Simulation summary

Compound  Space group  Case  Method  Remark  Result  experiment
SnTi4C2Se  #187  same cell size and shape as Zr4SnC2Se  r²SCAN  -  phonon-limited in-plane resistivity ρ_ab at 300 K 47.68 μΩ-cm; electron-phonon coupling strength λ 0.411; electron mean free path at 300 K 3.529 nm  -
Al3Ru2  #139  -  r²SCAN  -  phonon-limited in-plane resistivity ρ_ab at 300 K 6.404 μΩ-cm; phonon resistivity ρ_ph parallel to c at T = 300 K 21.68 μΩ-cm; electron-phonon coupling strength λ 0.166; electron mean free path at 300 K 22.34 nm  -
Rh2RuScB  #123  -  r²SCAN  -  phonon-limited in-plane resistivity ρ_ab at 300 K 21.00 μΩ-cm; phonon resistivity ρ_ph parallel to c at T = 300 K 13.44 μΩ-cm; electron-phonon coupling strength λ 0.277; electron mean free path at 300 K 9.672 nm  -
Zn3LaAg2  #191  -  r²SCAN  -  phonon-limited in-plane resistivity ρ_ab at 300 K 26.83 μΩ-cm; phonon resistivity ρ_ph parallel to c at T = 300 K 21.84 μΩ-cm; electron-phonon coupling strength λ 0.592; electron mean free path at 300 K 5.960 nm  -
Ga2NAs  #160  at 6 GPa  GGA-PBEsol  -  phonon-limited in-plane resistivity ρ_ab at 300 K 38.36 μΩ-cm; phonon resistivity ρ_ph parallel to c at T = 300 K 79.91 μΩ-cm; electron-phonon coupling strength λ 0.289; electron mean free path at 300 K 10.64 nm  -
W4Ti5  #164  same cell size and shape as V5W4  r²SCAN  -  phonon-limited in-plane resistivity ρ_ab at 300 K 73.76 μΩ-cm; phonon resistivity ρ_ph parallel to c at T = 300 K 48.93 μΩ-cm; electron-phonon coupling strength λ 1.436; electron mean free path at 300 K 1.538 nm  -
Ag3AuSc4  #123  -  r²SCAN  doubtful  phonon-limited in-plane resistivity ρ_ab at 300 K 25.90 μΩ-cm; phonon resistivity ρ_ph parallel to c at T = 300 K 30.61 μΩ-cm; electron-phonon coupling strength λ 0.512; electron mean free path at 300 K 4.002 nm  -
Ag4Mg2Sr  #139  -  r²SCAN  -  phonon-limited in-plane resistivity ρ_ab at 300 K 11.04 μΩ-cm; phonon resistivity ρ_ph parallel to c at T = 300 K 10.73 μΩ-cm; electron-phonon coupling strength λ 0.276; electron mean free path at 300 K 14.66 nm  -
Pt3CaB  #99  same cell size and shape as LaPt3B  r²SCAN  -  phonon-limited in-plane resistivity ρ_ab at 300 K 18.29 μΩ-cm; phonon resistivity ρ_ph parallel to c at T = 300 K 17.54 μΩ-cm; electron-phonon coupling strength λ 0.370; electron mean free path at 300 K 9.210 nm  -
Sc2SbTe  P-6m2  on the lattice of Sc2SbSe  GGA-PBEsol  -  phonon-limited in-plane resistivity ρ_ab at 300 K 20.74 μΩ-cm; phonon resistivity ρ_ph parallel to c at T = 300 K 17.13 μΩ-cm; electron-phonon coupling strength λ 0.192; electron mean free path at 300 K 9.888 nm  -
MAX-phase V2CGe  -  -  r²SCAN  -  phonon-limited in-plane resistivity ρ_ab at 300 K 28.48 μΩ-cm; phonon resistivity ρ_ph parallel to c at T = 300 K 31.30 μΩ-cm; electron-phonon coupling strength λ 0.490; electron mean free path at 300 K 4.529 nm  resistivity = 21 μΩ cm (295 K), resistivity = 36 μΩ cm (300 K)
Ti3NbC2N2  P4mm  -  GGA-PBEsol  doubtful  phonon-limited in-plane resistivity ρ_ab at 300 K 19.80 μΩ-cm; phonon resistivity ρ_ph parallel to c at T = 300 K 30.76 μΩ-cm; electron-phonon coupling strength λ 0.700  -
Mg3Pt2ZnSi2  P3m1  -  r²SCAN  -  phonon-limited in-plane resistivity ρ_ab at 300 K 13.91 μΩ-cm; electron-phonon coupling strength λ 0.681; electron mean free path at 300 K 10.45 nm  -
Hf4CoSi  I422  on the lattice of Ta4CoSi  GGA-PBEsol  -  phonon-limited in-plane resistivity ρ_ab at 300 K 140.8 μΩ-cm; phonon resistivity ρ_ph parallel to c at T = 300 K 39.80 μΩ-cm; electron-phonon coupling strength λ 0.525; electron mean free path at 300 K 2.697 nm  -
tetragonal MoGe2  -  -  r²SCAN  doubtful  phonon-limited in-plane resistivity ρ_ab at 300 K 33.48 μΩ-cm; phonon resistivity ρ_ph parallel to c at T = 300 K 20.04 μΩ-cm; electron-phonon coupling strength λ 0.113; electron mean free path at 300 K 22.48 nm  MoGe2 (phase not stated): resistivity = 153 μΩ cm
Ru6WTa  #123  -  r²SCAN  -  phonon-limited in-plane resistivity ρ_ab at 300 K 12.84 μΩ-cm; phonon resistivity ρ_ph parallel to c at T = 300 K 15.13 μΩ-cm; electron-phonon coupling strength λ 0.716; electron mean free path at 300 K 5.854 nm  -